Crystal  Space group  Case  Method  Remark  Result  measured
B31 NiSi  -  (010)-plane biaxial strain: -2.4%  DFT (LDA)  -  D(E) averaged from about 0.2 eV below to about 0.2 eV above E<sub>F</sub> 0.234 states/eV per atom; average of the two in-plane principal stresses (tension taken as positive) -4.734 GPa  -
GaAuTe<sub>2</sub>  P-3m1  -  LDA (VWN)  -  D(E) averaged from about 0.2 eV below to about 0.2 eV above E<sub>F</sub> 0.456 states/eV per atom; average band velocity magnitude at E<sub>F</sub> 7.182 10⁵ m/s  -
ReCoTa  P3m1  -  RPBE  -  D(E) averaged from about 0.2 eV below to about 0.2 eV above E<sub>F</sub> 0.951 states/eV per atom; average band velocity magnitude at E<sub>F</sub> 3.311 10⁵ m/s; degree of spin polarisation around E<sub>F</sub> -51.74 %; highest spin magnetic moment among all atomic sites 1.738 μ_B  -
Co<sub>3</sub>Zr<sub>3</sub>Ge<sub>2</sub>Si  P-6  -  DFT-PBE  -  D(E) averaged from about 0.2 eV below to about 0.2 eV above E<sub>F</sub> 0.684 states/eV per atom; degree of spin polarisation around E<sub>F</sub> 8.51 %; highest spin magnetic moment among all atomic sites 0.246 μ_B  -
FeNi  C2/m  under uniaxial strain of +1.5% in the [010] direction  DFT-PBE  -  D(E) averaged from about 0.2 eV below to about 0.2 eV above E<sub>F</sub> 0.939 states/eV per atom; average band velocity magnitude at E<sub>F</sub> 2.725 10⁵ m/s; degree of spin polarisation around E<sub>F</sub> -64.67 %; highest spin magnetic moment among all atomic sites 2.641 μ_B; strain-induced change in total energy 1.848 meV/atom; longitudinal stress in uniaxial tension (+) or compression (−) 3.420 GPa  unstrained FeNi (alloy, Fm-3m): ordered moment 2.6 μB (for Fe, neutron diffuse scattering)
AlCoPtRu<sub>2</sub>  I4mm  -  DFT-PBE  doubtful: it relaxed to a cell whose proportions differ from the given one's by over 8%  D(E) averaged from about 0.2 eV below to about 0.2 eV above E<sub>F</sub> 1.277 states/eV per atom; degree of spin polarisation around E<sub>F</sub> 1.76 %; highest spin magnetic moment among all atomic sites 1.698 μ_B  -
TiVGe2Si2  C2  -  DFT-PBEsol  -  D(E) averaged from about 0.2 eV below to about 0.2 eV above E<sub>F</sub> 0.356 states/eV per atom  -
Sn<sub>2</sub>Mn  I4/mcm  (100)-plane biaxial strain: -1.5%  DFT-PBEsol  -  D(E) averaged from about 0.2 eV below to about 0.2 eV above E<sub>F</sub> 0.556 states/eV per atom; degree of spin polarisation around E<sub>F</sub> -33.72 %; highest spin magnetic moment among all atomic sites 2.103 μ_B; average of the two in-plane principal stresses (tension taken as positive) -3.657 GPa  unstrained Sn2Mn (tetragonal, I4/mcm): ordered moment 2.3 μB (for Mn, neutron diffraction)
B1 AgF  -  (001)-plane biaxial strain: +2.25%  DFT-PBE  doubtful  D(E) averaged from about 0.2 eV below to about 0.2 eV above E<sub>F</sub> 0.138 states/eV per atom  -
RuPbO<sub>3</sub>Te  Amm2  -  DFT-PBE  -  D(E) averaged from about 0.2 eV below to about 0.2 eV above E<sub>F</sub> 0.481 states/eV per atom; degree of spin polarisation around E<sub>F</sub> 5.09 %; highest spin magnetic moment among all atomic sites 0.663 μ_B  -
PtIrO<sub>4</sub>  Cmmm  -  DFT (LDA)  -  D(E) averaged from about 0.2 eV below to about 0.2 eV above E<sub>F</sub> 0.700 states/eV per atom  -
Y2Ti2O3S3  P-4m2  at 5 GPa  DFT-PBEsol  -  D(E) averaged from about 0.2 eV below to about 0.2 eV above E<sub>F</sub> 0.553 states/eV per atom; degree of spin polarisation around E<sub>F</sub> -9.33 %; highest spin magnetic moment among all atomic sites 0.122 μ_B  -
LiPbTiH6  F-43m  +2% biaxial strain in the (001) plane  AM05  -  D(E) averaged from about 0.2 eV below to about 0.2 eV above E<sub>F</sub> 0.431 states/eV per atom; degree of spin polarisation around E<sub>F</sub> 46.93 %; highest spin magnetic moment among all atomic sites 0.283 μ_B  -
Sn<sub>8</sub>AuSb  C222  (100)-plane biaxial strain: +4.5%  DFT-PBE  doubtful  D(E) averaged from about 0.2 eV below to about 0.2 eV above E<sub>F</sub> 0.565 states/eV per atom; strain-induced change in total energy 19.25 meV/atom  -
ScBP<sub>2</sub>  P-3m1  uniaxial strain ∥ [0001]: +1.5%, transverse dimensions constant  DFT-r2SCAN  -  D(E) averaged from about 0.2 eV below to about 0.2 eV above E<sub>F</sub> 0.445 states/eV per atom  -
InCa<sub>3</sub>  Fm-3m  under biaxial strain of +1.5% in the (111) plane, other dimensions fixed  DFT-PBEsol  -  D(E) averaged from about 0.2 eV below to about 0.2 eV above E<sub>F</sub> 0.686 states/eV per atom; average band velocity magnitude at E<sub>F</sub> 4.217 10⁵ m/s; strain-induced change in total energy 3.110 meV/atom; average of the two in-plane principal stresses (tension taken as positive) 1.003 GPa  -